Calculated properties

| compound | space group | case | observed | functional | remark | volume [Å³ per atom] |
|---|---|---|---|---|---|---|
| SrPbCrNbO$_{6}$ | F-43m | -0.75% biaxial strain in the (001) plane | - | PET-OMat-S (machine-learned potential) | - | 13 |
| Heusler MnNi2Ge | Fm-3m | - | - | GGA-PBE | - | 12 |
| TiWSn$_{4}$ | Fdd2 | +4.5% biaxial strain in the (001) plane | - | GGA-PBEsol | - | 22 |
| Zr3Nb2O10 | C2/m | -2.4% uniaxial strain along [100] | - | MACE-MPA-0 (machine-learned potential) | - | 11 |
| SnGeBi$_{4}$Te$_{8}$ | C2/m | - | - | GFN1-xTB (tight binding) | - | 28 |
| Nb3P | I-42m | - | - | r²SCAN | - | 16 |
| K$_{3}$NbO$_{8}$ | I-42m | - | - | GGA-PBEsol | - | 15 |
| SnO$_{2}$ | P6$_{2}$22 | at 6 GPa | SnO2 (P42/mnm) at ambient pressure: volume 11.91 Å³/atom (diffraction) | GGA-PBE | - | 19 |
| Al3GaN4 | P3m1 | - | - | PET-MAD-S 1.6 (machine-learned potential) | - | 11 |
| ZrTiN$_{2}$O | Cm | at 10 GPa | - | GGA-PBEsol | - | 10 |
| CuCl | I4$_{1}$/amd | - | CuCl (P63mc): volume 21.25 Å³/atom (diffraction) | PET-MAD-S 1.6 (machine-learned potential) | - | 21 |
| Ba2PbSnO6 | Fm-3m | - | - | MACE-MPA-0 (machine-learned potential) | - | 16 |
| CdHgSSe | P3m1 | -2% biaxial strain in the (0001) plane | - | PET-OMAD-S (machine-learned potential) | - | 26 |
| rock-salt TiN | Fm-3m | - | volume 9.49 Å³/atom (diffraction) | rev-vdW-DF2 | - | 9 |
| Co$_{2}$Pd$_{2}$SiGe | P-6m2 | - | - | GGA-PBE | not the ground state; doubtful | 13 |
| WO3 | P4/nmm | -1.5% biaxial strain in the (110) plane | unstrained WO3 (P4/nmm): volume 13.83 Å³/atom (diffraction) | GGA-PBEsol | - | 14 |